- B2O3 (diboron trioxide) [#9]: r²SCAN formation energy -2.50 eV/atom [experimental value: B2O3 (hexagonal, P3121): formation enthalpy = -1272.8 kJ/mol (298 K)]
- Ni4O5 [#12]: HSE band gap by HSE06 0.00 eV
- V2O(PO4) [#141]: r2SCAN+rVV10 magnetic moment 0.62 μB/atom [experimental value: VP0.5O2.5 (alloy, C2/c): saturation moment per atom = 0.0775 μB (2 K, magnetisation)]
- Co2Si3 [#116]: LDA calculated band gap 0.00 eV
- Li2AuF6 [#136]: r²SCAN calculated band gap 0.74 eV
- ErS2 [#129]: GGA-PBEsol density 6.94 g/cm³, states at Fermi level 0.14 per eV per atom
- NaB2H7 [Pnn2]: r²SCAN volume 8.8 Å³/atom
- SnSb2Te4 [#166]: r2SCAN+rVV10 calculated least direct gap 0.34 eV